DFT results

B6CaO12Sr2 in R-3, No. 148 by r2SCAN -> average volume per atom 11.7 Å³ per atom
PtSn4-type IrSn4 by HSE06 -> DOS within ~0.2 eV of EF 0.305 states/eV per atom
AlCu2GaY in I4mm, No. 107 by r2SCAN -> average volume per atom 17.1 Å³ per atom
O8SiSn3 in C222, No. 21 by PBEsol -> average volume per atom 12.3 Å³ per atom
niobium(II) oxide in Pm-3m, No. 221 by r2SCAN -> DOS within ~0.2 eV of EF 0.333 states/eV per atom
Cs3H2F in Immm by PBEsol (remark: without LO-TO splitting) -> maximum zone-center phonon frequency (no LO-TO splitting) 616 cm-1
BaAg2SbSi in I4mm by r2SCAN -> formation energy per atom -0.44 eV per atom
CoMg3O4 in Cmmm, No. 65 by r2SCAN (remark: doubtful: the run may have ended in a false, metastable or unconverged electronic or spin state) -> direction-averaged hole mass mh (harmonic mean) 3.751 m_0
O3PbRh in P6_3/mmc, No. 194 by MS-B86bl -> calculated Eg 0.00 eV
trifluorophosphine sulfide in Pmn2_1, No. 31, 2 GPa by HSE06+D3 -> longest S bond length in the first coordination shell 1.856 Å, volume change -16.12 %
MnPPd5 in P4/mmm, No. 123, lattice parameters set to MnNi5P values by WC -> total magnetic moment per atom 0.59 μB/atom [experiment: unstrained MnPPd5 (anti-CeCoIn5-type tetragonal, P4/mmm): saturation moment per atom = 0.5714 μB (powder, 2 K, isothermal magnetization)]
AlBaInPo4 in P4_222, No. 93 by PET-MAD-S 1.6 (machine-learned potential) -> bulk modulus 22 GPa